Calculated properties

Compound & Space group & System & Method & Computed minimum direct band gap [eV] & experimental value \\
\hline
CsMgCl3 (caesium magnesium chloride) & R-3m & - & HSE06 & 6.689 & CsMgCl3 (P63/mmc): band gap = 8.5 eV \\
BaSrZr2O6 & Imm2 & at p = 8 GPa & HSE06@PBE & 5.579 & - \\
Na3OCl & Pm-3m & +1% equibiaxial strain in (001) & HSE06 & 3.704 & - \\
LiOH (anhydrous lithium hydroxide) & P4/nmm & (001) in-plane biaxial strain of +2%, no out-of-plane cell relaxation & PBE+D3(BJ) & 4.227 & - \\